Computed values

Crystal, Space group, System, Functional, Result, measured
WMoS2Se2, P-6m2, -0.5% uniaxial strain along [1-100], PBE+D3(BJ), unit-cell parameter a 3.201 angstrom; cell length c 12.41 angstrom; crystal density 7.545 g/cm^3; mean nearest-neighbour distance 2.465 angstrom; smallest first-neighbour distance of molybdenum 2.410 angstrom; longest center-to-vertex distance in the Mo coordination polyhedron 2.414 angstrom, -
trigonal MoWS3Te, P3m1, "(0001) biaxial strain, ε = -3%", PBE+D3(BJ), unit-cell parameter a 3.135 angstrom; cell length c 12.58 angstrom; crystal density 7.808 g/cm^3; mean nearest-neighbour distance 2.444 angstrom; smallest first-neighbour distance of tellurium 2.699 angstrom; longest center-to-vertex distance in the Te coordination polyhedron 2.699 angstrom, -
cubic Mn3GaN (manganese gallium nitride), Pm-3m, -, DFT-PBE, unit-cell parameter a 3.773 angstrom; crystal density 7.687 g/cm^3; mean nearest-neighbour distance 2.043 angstrom; smallest first-neighbour distance of manganese 1.886 angstrom; longest center-to-vertex distance in the Mn coordination polyhedron 1.886 angstrom, "a = 3.922 Å (cubic antiperovskite, powder, 198 K, high-energy X-ray PDF refinement)"
SnMgO2, P4mm, at 4 GPa, PBE+D3(BJ), unit-cell parameter a 3.828 angstrom; cell length c 4.107 angstrom; crystal density 4.830 g/cm^3; mean nearest-neighbour distance 2.043 angstrom, -
Si3C2Ge, P3m1, -, DFT (LDA), unit-cell parameter a 3.057 angstrom; cell length c 18.91 angstrom; crystal density 3.925 g/cm^3; mean nearest-neighbour distance 2.033 angstrom, -
orthorhombic Al4Co2RhRu, Pmm2, under uniaxial strain of +0.5% in the [001] direction, DFT-PBEsol, unit-cell parameter a 2.923 angstrom; lattice parameter b 4.092 angstrom; cell length c 16.44 angstrom; crystal density 7.258 g/cm^3; mean nearest-neighbour distance 2.480 angstrom; smallest first-neighbour distance of cobalt 2.425 angstrom, -
Tl-2201 (Tl2201), I4/mmm, under uniaxial strain of -1% in the [001] direction, DFT-PBEsol, unit-cell parameter a 3.845 angstrom; cell length c 23.23 angstrom; crystal density 8.150 g/cm^3; mean nearest-neighbour distance 2.115 angstrom; smallest first-neighbour distance of copper 1.922 angstrom; longest center-to-vertex distance in the Cu coordination polyhedron 1.922 angstrom, "unstrained Tl2Ba2CuO6 (I4/mmm): a = 3.866, c = 23.239 Å (O6+delta), density = 8.06 g/cm³"
orthorhombic WV2TiN4, Pmm2, "(001) biaxial strain, ε = +1.6%", DFT-PBE, unit-cell parameter a 2.863 angstrom; lattice parameter b 5.544 angstrom; cell length c 4.827 angstrom; crystal density 8.445 g/cm^3; mean nearest-neighbour distance 2.117 angstrom; smallest first-neighbour distance of tungsten 2.096 angstrom, -
trigonal PbGe2SnTe5, P3m1, -, rev-vdW-DF2, unit-cell parameter a 4.274 angstrom; cell length c 17.21 angstrom; crystal density 6.763 g/cm^3; mean nearest-neighbour distance 2.969 angstrom; smallest first-neighbour distance of lead 3.038 angstrom; longest center-to-vertex distance in the Pb coordination polyhedron 3.038 angstrom, -
orthorhombic Ga4P2AsSb, Pmm2, -, DFT-PBE, unit-cell parameter a 4.062 angstrom; lattice parameter b 4.063 angstrom; cell length c 11.48 angstrom; crystal density 4.710 g/cm^3; mean nearest-neighbour distance 2.465 angstrom, -
trigonal FeCu2SSe2, P3m1, under uniaxial strain of +2% in the [11-20] direction, DFT-PBEsol, unit-cell parameter a 3.745 angstrom; cell length c 17.11 angstrom; crystal density 5.871 g/cm^3; mean nearest-neighbour distance 2.287 angstrom; smallest first-neighbour distance of sulfur 2.202 angstrom; longest center-to-vertex distance in the S coordination polyhedron 2.491 angstrom, -
SnPtS3Se, -, "sheet, +1.5% uniaxial strain along a shortest lattice vector", DFT-PBE, unit-cell parameter a 3.739 angstrom; lattice parameter b 6.344 angstrom; mean nearest-neighbour distance 2.457 angstrom; geometric thickness (center to center of the outermost atoms) 2.796 angstrom; smallest first-neighbour distance of selenium 2.522 angstrom; longest center-to-vertex distance in the Se coordination polyhedron 2.707 angstrom, -
CuGaO2, R3m, -3% biaxial strain in the (0001) plane, DFT-PBEsol, unit-cell parameter a 3.150 angstrom; cell length c 16.23 angstrom; crystal density 5.904 g/cm^3; mean nearest-neighbour distance 1.886 angstrom; smallest first-neighbour distance of copper 1.971 angstrom; longest center-to-vertex distance in the Cu coordination polyhedron 1.971 angstrom, unstrained CuGaO2 (R-3m): density = 6.034 g/cm³ (X-ray)
orthorhombic NbFeO3F2, Cmcm, -, PBE+U, unit-cell parameter a 3.527 angstrom; lattice parameter b 10.27 angstrom; cell length c 10.52 angstrom, -
SnO, Cmc21, -, rev-vdW-DF2, unit-cell parameter a 4.600 angstrom; lattice parameter b 5.155 angstrom; cell length c 12.12 angstrom; crystal density 6.224 g/cm^3; mean nearest-neighbour distance 2.162 angstrom; smallest first-neighbour distance of oxygen 2.162 angstrom, "a = 5, b = 5.72, c = 11.12 Å (diffraction, on the paper's own axes); SnO (tetragonal, PbO (red) type, P4/nmm): density = 6.25 g/cm³"
tetragonal HfTiO4 (hafnium titanate), P4/nbm, starting from the P4/nbm structure, DFT-PBEsol, unit-cell parameter a 5.042 angstrom; cell length c 4.858 angstrom; crystal density 7.807 g/cm^3; mean nearest-neighbour distance 1.915 angstrom; shortest Ti nearest-neighbor distance 1.862 angstrom, HfTiO4 (Pbcn): density = 7.21 g/cm³
orthorhombic SnCuAg2, Pmm2, under uniaxial strain of -1% in the [010] direction, DFT-PBEsol, unit-cell parameter a 4.628 angstrom; lattice parameter b 5.796 angstrom; cell length c 4.999 angstrom; crystal density 9.855 g/cm^3; mean nearest-neighbour distance 2.821 angstrom; smallest first-neighbour distance of copper 2.827 angstrom, -
cubic Mn3PF12, Im-3m, -, PBE+U, unit-cell parameter a 7.946 angstrom, -
rhombohedral Al4NiPt3, R3, -, DFT-PBEsol, unit-cell parameter a 6.807 angstrom; cell length c 8.312 angstrom; crystal density 11.23 g/cm^3; mean nearest-neighbour distance 2.507 angstrom, -
orthorhombic Sn3PbO8, Cmmm, -, DFT-PBE, unit-cell parameter a 6.899 angstrom; lattice parameter b 6.924 angstrom; cell length c 6.580 angstrom; crystal density 7.305 g/cm^3; mean nearest-neighbour distance 2.098 angstrom, -
hexagonal NbTaCN, P63mc, "(0001) biaxial strain, ε = -0.8%", DFT-PBEsol, unit-cell parameter a 3.076 angstrom; cell length c 10.60 angstrom; crystal density 11.47 g/cm^3; mean nearest-neighbour distance 2.175 angstrom; smallest first-neighbour distance of nitrogen 2.258 angstrom; longest center-to-vertex distance in the N coordination polyhedron 2.315 angstrom, -
monoclinic P2Se3 (diphosphorus triselenide), P21/c, -, PBE+D3(BJ), unit-cell parameter a 5.500 angstrom; lattice parameter b 13.28 angstrom; cell length c 8.235 angstrom; crystal density 4.062 g/cm^3; mean nearest-neighbour distance 2.303 angstrom; lattice parameter β (conventional cell) 125.7 °, -
hexagonal WNbS2Se2, P-6m2, "(0001) biaxial strain, ε = +2%", PBE+D3(BJ), unit-cell parameter a 3.356 angstrom; cell length c 12.19 angstrom; crystal density 6.967 g/cm^3; mean nearest-neighbour distance 2.514 angstrom; smallest first-neighbour distance of niobium 2.478 angstrom; longest center-to-vertex distance in the Nb coordination polyhedron 2.478 angstrom, -
HfZr4Ti3Si8, Pm, -0.75% biaxial strain in the (001) plane, DFT-PBE, unit-cell parameter a 6.781 angstrom; lattice parameter b 3.713 angstrom; cell length c 10.46 angstrom; crystal density 5.746 g/cm^3; mean nearest-neighbour distance 2.547 angstrom; smallest first-neighbour distance of titanium 2.585 angstrom, -
Ti2STe2Se, -, atomically thin sheet, DFT (LDA), unit-cell parameter a 6.851 angstrom; mean nearest-neighbour distance 2.527 angstrom; geometric thickness (center to center of the outermost atoms) 3.691 angstrom; smallest first-neighbour distance of titanium 2.384 angstrom; longest center-to-vertex distance in the Ti coordination polyhedron 2.743 angstrom, -
GaSe, -, sheet, DFT-PBEsol, unit-cell parameter a 3.739 angstrom; mean nearest-neighbour distance 2.445 angstrom; geometric thickness (center to center of the outermost atoms) 4.785 angstrom; smallest first-neighbour distance of gallium 2.431 angstrom; longest center-to-vertex distance in the Ga coordination polyhedron 2.459 angstrom, -
rhombohedral BiNbLi2O6, R-3, -, DFT-PBEsol, unit-cell parameter a 5.209 angstrom; cell length c 14.30 angstrom; crystal density 6.103 g/cm^3; mean nearest-neighbour distance 1.970 angstrom; smallest first-neighbour distance of oxygen 1.952 angstrom; longest center-to-vertex distance in the O coordination polyhedron 2.106 angstrom, -
Ni20B6Sn3, Fm-3m, -1.5% uniaxial strain along [111], DFT-r2SCAN, unit-cell parameter a 10.57 angstrom; crystal density 8.980 g/cm^3; mean nearest-neighbour distance 2.124 angstrom; smallest first-neighbour distance of nickel 2.048 angstrom; longest center-to-vertex distance in the Ni coordination polyhedron 2.130 angstrom; mean lateral strain ε_lat 0.496 %, unstrained Ni20B6Sn3 (Fm-3m): a = 10.598 Å (diffraction)
trigonal Zn2SSe, P3m1, "(0001) biaxial strain, ε = -1%", DFT-PBE, unit-cell parameter a 3.906 angstrom; cell length c 19.50 angstrom; crystal density 4.676 g/cm^3; mean nearest-neighbour distance 2.384 angstrom; smallest first-neighbour distance of zinc 2.349 angstrom; longest center-to-vertex distance in the Zn coordination polyhedron 2.480 angstrom, -
CdZn4S4Te, R3m, -, DFT-PBE, unit-cell parameter a 3.983 angstrom; cell length c 50.06 angstrom; crystal density 4.561 g/cm^3; mean nearest-neighbour distance 2.419 angstrom, -
trigonal Ta3Cr2VC6, P3, -, DFT-PBE, unit-cell parameter a 5.114 angstrom; cell length c 5.721 angstrom; crystal density 9.864 g/cm^3; mean nearest-neighbour distance 2.022 angstrom, -
tetragonal SnZnPbSe4, I-4, -, DFT-r2SCAN, unit-cell parameter a 5.682 angstrom; cell length c 13.65 angstrom; crystal density 5.327 g/cm^3; mean nearest-neighbour distance 2.565 angstrom; smallest first-neighbour distance of zinc 2.490 angstrom; longest center-to-vertex distance in the Zn coordination polyhedron 2.490 angstrom, -